{"formula": "Tl2In2Se3", "sg": "P21/c", "xc": "HSE06+D3", "computed bandgap [eV]": 1.00}
{"formula": "Ag2Se", "sg": "I4/m", "xc": "r²SCAN", "magnetic moment [Bohr magnetons per atom]": 0.00}
{"formula": "TeS2", "sg": "P2", "xc": "r2SCAN+rVV10", "computed smallest direct band-gap energy E_g,dir [eV]": 1.42}
{"formula": "BiSi2O4", "sg": "R-3m", "xc": "r2SCAN+rVV10", "remark": "without spin-orbit coupling", "computed bandgap [eV]": 0.00}
{"formula": "WGa2N4", "sg": "Cc", "xc": "r²SCAN", "ρ [g cm⁻³]": 6.48, "decomposition energy ΔE_d (compound minus competing phases) [meV per atom]": 183, "cohesive energy [eV atom⁻¹]": 5.08}
{"formula": "Mg14AlCr3O48C14", "sg": "R3", "xc": "r²SCAN", "remark": "the magnetic order is undecided", "maximum local magnetic moment [μB]": 2.27, "J_s [T]": 0.05, "ferromagnetic stabilization energy relative to the lowest competing magnetic order [meV per magnetic atom]": -226}
{"formula": "Li7Fe4Co4As8", "sg": "Pmm2", "xc": "r²SCAN", "ρ [g cm⁻³]": 5.08, "decomposition energy ΔE_d (compound minus competing phases) [meV per atom]": 57, "cohesive energy [eV atom⁻¹]": 3.54, "density of states at the Fermi level [per eV per atom]": 0.33}
{"formula": "Al2VO4", "sg": "Cmcm", "xc": "r2SCAN+U", "average volume per atom [Å^3/atom]": 9.6}
{"formula": "Co2MnO6H", "sg": "Pmn2_1", "xc": "r²SCAN", "remark": "the magnetic order is undecided", "maximum local magnetic moment [μB]": 2.38, "J_s [T]": 0.00, "ferromagnetic stabilization energy relative to the lowest competing magnetic order [meV per magnetic atom]": -15}
{"formula": "Co2PdPtGe2", "sg": "Amm2", "xc": "r²SCAN", "ρ [g cm⁻³]": 11.35, "decomposition energy ΔE_d (compound minus competing phases) [meV per atom]": 117, "cohesive energy [eV atom⁻¹]": 4.69, "density of states at the Fermi level [per eV per atom]": 0.33}
{"formula": "TiZrO4", "sg": "C2/m", "xc": "r²SCAN", "rigidity modulus [GPa]": 54, "Young's modulus E [GPa]": 145, "expt.": "TiZrO4 (alloy, Pbcn): Young's modulus = 161 GPa (impulse excitation on ceramics of several porosities)"}
{"formula": "Al3O4", "sg": "C2/c", "xc": "r²SCAN", "formation energy per atom [eV atom⁻¹]": -3.01}
{"formula": "Cr11VTa4Ti2", "sg": "P3m1", "xc": "r²SCAN", "rigidity modulus [GPa]": 93, "Young's modulus E [GPa]": 247}
{"formula": "NiGeWO6", "sg": "P3c1", "xc": "r2SCAN+U", "remark": "the magnetic order is undecided", "maximum local magnetic moment [μB]": 1.71, "J_s [T]": 0.00, "ferromagnetic stabilization energy relative to the lowest competing magnetic order [meV per magnetic atom]": 0.0}
{"formula": "ReFeNi2", "sg": "P4/mmm", "xc": "r²SCAN", "remark": "the magnetic order is undecided", "maximum local magnetic moment [μB]": 2.68, "J_s [T]": 0.00, "abs(P(E_F)) [%]": 0.00, "ferromagnetic stabilization energy relative to the lowest competing magnetic order [meV per magnetic atom]": -110.4}
{"formula": "Ta7Si2N10", "sg": "P6_3/mmc", "xc": "r²SCAN", "formation energy per atom [eV atom⁻¹]": -1.28}